Computed values

Au2Cu2In3Sn [Pmm2], +2% biaxial strain in the (010) plane
functional: PBEsol
remark: doubtful
near-Fermi-level density of states (DOS, window half-width ≈ 0.2 eV): 0.308 states/eV per atom

Ge5Si [Imm2], +1.5% biaxial strain in the (001) plane, other dimensions held
functional: GFN1-xTB (tight binding)
remark: without LO-TO splitting
top zone-centre optical mode: 290 cm⁻¹

O$_9$PbSr$_2$Ti$_3$ [No. 123], at 4 GPa
functional: TPSS
CBM effective mass: 0.60 m_0

Zn2SeTe [R3m]
functional: PET-OMat-S (machine-learned potential)
V/N: 26.6 Å^3/atom

W6C5 [C2/m]
functional: r²SCAN
near-Fermi-level density of states (DOS, window half-width ≈ 0.4 eV): 0.315 states/eV per atom

AlBaHSi [No. 156]
functional: PET-OMAD-S+D3(BJ) (machine-learned potential)
frequency of the lowest Γ-point optical mode (negative values denote imaginary frequencies): 152.9 cm⁻¹

AlLi$_2$Pd [No. 216]
functional: PBEsol
remark: doubtful
near-Fermi-level density of states (DOS, window half-width ≈ 0.2 eV): 0.366 states/eV per atom
average Fermi velocity: 8.543 10⁵ m/s
direction-averaged ω$_p$: 7.426 eV
directionally averaged resistivity–mean free path product: 8.216 10⁻¹⁶ Ω m²

Al$_4$C$_2$Si [No. 160]
functional: PET-MAD-S 1.6 (machine-learned potential)
elastic constant C$_{44}$: 17.73 GPa

MgS$_4$Zn$_3$ [No. 156], +3% biaxial strain in the (0001) plane, other dimensions held
functional: PBEsol
E(ε) − E(0): 16.98 meV atom⁻¹
average in-plane stress (σ$_{xx}$ + σ$_{yy}$)/2 (tensile > 0): 4.433 GPa

BiSbSeTe2 [C2/m], +0.8% biaxial strain in the (100) plane
functional: r²SCAN+D3(BJ)
distance from antimony to the furthest atom in its first coordination sphere: 3.073 Å
strain perpendicular to the (100) plane: -0.925 %

wurtzite GaSb [No. 186], +0.5% biaxial strain in the (0001) plane
functional: PBE0
calculated direct gap E$_g$,dir: 1.346 eV
measured: GaSb (P63mc): band gap 0.84 eV (nanostructure, monochromated valence EELS onset)

AlBN2 [R3m], at 10 GPa
functional: rev-vdW-DF2
V/N: 8.0 Å^3/atom

HfTaCN [R3m]
functional: r²SCAN
V/N: 11.4 Å^3/atom

Mg6WSeO12 [R-3]
functional: r²SCAN
V/N: 10.5 Å^3/atom

InTe [No. 194]
functional: PBE+D3(BJ)
calculated direct gap E$_g$,dir: 0.292 eV
measured: InTe (P63/mmc): band gap 1.8 eV (film, 2 layers, scanning tunnelling spectroscopy)

CdP$_2$Ti$_2$ [No. 99], at 10 GPa
functional: r²SCAN
near-Fermi-level density of states (DOS, window half-width ≈ 0.2 eV): 0.777 states/eV per atom

AgCo$_4$FeO$_8$ [No. 160]
functional: PBE+U
E$_f$: -1.23 eV/atom

O$_3$SrTi [No. 99], at 1.5 GPa
functional: GW (G₀W₀@PBE)
calculated direct gap E$_g$,dir: 3.729 eV
measured: O3SrTi (cubic perovskite, Pm-3m) at ambient pressure: smallest direct gap 3.75 eV (Γ-Γ)

Ba$_2$O$_6$PbZr [No. 123]
functional: RPBE
CBM effective mass: 0.19 m_0

CrMo$_6$N$_8$W [No. 6], +1% biaxial strain in the (001) plane
functional: PET-OMat-S (machine-learned potential)
V/N: 10.0 Å^3/atom

CdMgSe$_2$ [No. 122]
functional: MACE-MPA-0 (machine-learned potential)
elastic constant C$_{44}$: 22.52 GPa

CdZn5S3Se3 [Cm], +1.5% biaxial strain in the (100) plane
functional: LDA
distance from selenium to the furthest atom in its first coordination sphere: 2.569 Å
strain perpendicular to the (100) plane: -1.022 %

NbO$_6$Sr$_2$Ti [No. 123]
functional: MACE-MPA-0 (machine-learned potential)
bulk modulus: 173 GPa

Au$_2$Ba [No. 191]
functional: r²SCAN
E$_f$: -0.83 eV/atom

GeSSeSn [No. 6], +0.75% shear strain between [010] and [100]
functional: HSE06@PBE
calculated direct gap E$_g$,dir: 1.328 eV

HfLi$_2$O$_6$W [No. 146], +3.6% uniaxial strain along [0001], other dimensions held
functional: PBE
remark: doubtful
CBM effective mass: 1.15 m_0

AlIn$_3$Sb$_4$ [No. 8], Cm order with 42% unlike pairs
functional: r²SCAN
E$_f$: -0.24 eV/atom

Fe$_2$Ni$_3$Pt$_3$ [No. 25]
functional: SCAN
near-Fermi-level density of states (DOS, window half-width ≈ 0.2 eV): 0.538 states/eV per atom
spin polarization near the Fermi level: -46.82 %
largest local magnetic moment (spin contribution): 3.374 μ_B

Pb$_2$S$_3$Se$_3$Sn$_4$ [No. 10], -0.8% biaxial strain in the (001) plane
functional: MACE-MPA-0 (machine-learned potential)
V/N: 27.1 Å^3/atom

zinc blende AsGa
functional: r²SCAN
remark: without LO-TO splitting
top zone-centre optical mode: 265 cm⁻¹
measured: highest zone-centre phonon 267.5 cm⁻¹ (zone-centre TO phonon)

Sc3CuS3Te2 [P-62m]
functional: LDA
calculated band gap E$_g$: 0.74 eV

HfSSe [R3m]
functional: PBE
density: 6.447 g cm⁻³
mean nearest-neighbour (NN) spacing: 2.600 Å
cell length a: 7.506 Å
c-axis lattice parameter: 18.34 Å
mean distance d$_{avg}$ of the 6 nearest atoms from the Hf site: 2.626 Å